First-principles data

Calculations on the (010) surface plane of Na3In2CoO6 (sodium indium cobalt oxide) (C2/m) (4.7 Å film) with PBEsol yield a surface energy of 1.32 J/m².

Calculations on the ordered Sc0.5Al0.5N (11-20) surface (P3m1) (8.3 Å film) with PET-OMat-S (machine-learned potential) yield a surface energy of 1.37 J/m².

Calculations on the (0001) surface plane of InGaO3 (indium gallium oxide) (R-3) (14.3 Å film) with PBE yield an electron affinity of 4.57 eV.

Calculations on a sheet of ZrSn2S6 (zirconium tin sulfide) (C2/m) (2 layers) with r2SCAN+D3(BJ) yield a cleavage energy of 0.30 J/m².

Calculations on ordered In1.5Ga0.5O3 (R3) with HSE06@PBE yield a calculated widest gap near the Fermi level of 2.903 eV and a calculated gap between filled and empty levels of 2.903 eV.

With PBE+D3(BJ), we obtain for S substituting for Cl in CaCl2 (R-3m) (1 in 32) a substitution energy of 3.46 eV.

Calculations on Al1 As1 B1 Sb1 (Pm) with PBEsol yield a volume of 20.7 Å³ per atom.

With r²SCAN, we obtain for Ba2N (dibarium nitride) (R-3m) a density of states within about 0.2 eV of the Fermi level of 0.552 states/eV per atom and a mean Fermi velocity of 3.021 10⁵ m/s.

With PBEsol, we obtain for Cd4MgHg3S4Se4 (P3m1) (remark: doubtful: the gap is so narrow that the bands may be inverted) a hole mass (harmonic mean over directions) of 0.118 m_e.

With PBE+D3, we obtain for the (110) surface of antifluorite Rb2Se (Fm-3m) (23.0 Å film) an electron affinity of 1.81 eV.

Calculations on a neutral Fe-on-Bi antisite (site 1 of 2) in ScBi2FeO6 (R3) (30-atom cell) with PBE yield a calculated widest gap near the Fermi level of 0.592 eV and a calculated gap between filled and empty levels of 0.592 eV.

Calculations on the (100) surface of VWMoSi6 (Fmm2) (9.1 Å film) with PBE yield a work function of 4.20 eV.

With PBEsol+D3(BJ), we obtain for V_Ga⁰ in In2GaP3 (indium gallium phosphide) (P3m1) (24-atom cell, from the pure elements) (remark: doubtful: it includes the strain energy of another functional's geometry) a formation energy of 4.32 eV.

With PBE+D3(BJ), we obtain for Se1 Te1 Zr1 (P3m1) a lattice constant a of 3.801 Å, a lattice constant c of 6.345 Å, a density of 6.229 g/cm³, a mean distance to the nearest neighbour of 2.750 Å and a mean spacing of the layers of 6.345 Å.

Calculations on Pd5Al3 (Pbam) with PBEsol yield a lattice constant a of 5.358 Å, a lattice constant b of 10.50 Å and a lattice constant c of 4.015 Å. Experimentally, Pd5Al3 (Pbam) has a = 5.35, b = 10.41, c = 4.03 Å (diffraction, on the paper's own axes).

With PBE, we obtain for the (0001) surface of Y2O3 (R-3c) (15.2 Å film) a mean distance to the nearest neighbour of 2.198 Å, a distance between the film's outermost nuclei of 13.78 Å and a shortest distance between two atoms of 2.068 Å.

Calculations on V_S⁰ (site 4 of 4) in NbW2ReS8 (niobium tungsten rhenium sulfide) (Pmm2) (24-atom cell, from the pure elements) with LDA (remark: doubtful: it includes the strain energy of another functional's geometry) yield a formation energy of 3.94 eV.

Calculations on the 3C-silicon carbide (110) surface (15.4 Å film, hydrogen-capped) with PBEsol yield an ionization energy of 5.05 eV.

With PBEsol, we obtain for W_Hf⁰ in HfWO4 (hafnium tungsten oxide) (P4/mmm) (24-atom cell) a density of states within about 0.4 eV of the Fermi level of 0.790 states/eV per atom.

With PBEsol, we obtain for a sheet of WMo2S6 (Cm) (2 layers) (remark: doubtful) an electron affinity of 4.25 eV.

Calculations on ordered AlP0.5Sb0.5 (P3m1) with r2SCAN+D3(BJ) yield a calculated smallest direct gap of 0.694 eV.

With PBE, we obtain for K2AgBi intermetallic (Cmcm) (remark: doubtful) a mean electronic relative permittivity of 8.835 and a long-wavelength refractive index (mean over directions) of 2.972.

Calculations on Co (Fm-3m) with PBE yield a density of states within about 0.4 eV of the Fermi level of 1.138 states/eV per atom, a spin polarisation near the Fermi level of -69.84 % and a largest spin moment on one atom of 1.670 μB. Experimentally, Co (cubic close-packed (fcc), nanocrystalline, Fm-3m) has an ordered moment of 1.8 μB (film, 21.6 nm, for Co, 300 K, SQUID magnetometry).

With PBE+D3(BJ), we obtain for Bi_Se in S2 Se2 V1 W1 (P-6m2) (1 in 8) (remark: doubtful) a net spin moment of the cell of 0.545 μB.

Calculations on N_O in α-alumina (R-3c) (1 in 24) with LDA yield a net spin moment of the cell of 1 μB and a largest spin moment on one atom of 0.540 μB.

Calculations on the (11-20) surface of Ga4P2AsSb (R3m) (10.2 Å film) with PBE yield a mean distance to the nearest neighbour of 2.421 Å, a distance between the film's outermost nuclei of 9.319 Å and a shortest distance between two atoms of 2.341 Å.

Calculations on RuWO5 (ruthenium tungsten oxide) (Pm) with HSE06 yield a calculated band gap of 0.00 eV.

Calculations on Pb3 S3 Se2 Sn2 (C2/m) with PET-OMat-S (machine-learned potential) yield a formation energy of -0.50 eV per atom.

With HSE06@PBE, we obtain for CsRbSnBr6 (F-43m) a calculated band gap of 2.40 eV.

Calculations on Al1 Ga4 In2 O12 Sc1 (P1) with PBEsol yield a calculated band gap of 2.16 eV.

Calculations on ordered MoS1.5Se0.5 (P2/m) with PBE+D3(BJ) yield a lattice constant a of 5.502 Å, a lattice constant b of 3.180 Å, a lattice constant c of 12.27 Å, a density of 5.680 g/cm³, a mean distance to the nearest neighbour of 2.418 Å and a β of the conventional cell of 90.49 °.

Calculations on V_Ge⁰ (site 2 of 2) in 4H-germanium (P6_3/mmc) (under -3% of biaxial strain in the (0001) plane, 32-atom cell, from the pure elements) with PBE (remark: doubtful) yield a formation energy of 1.66 eV.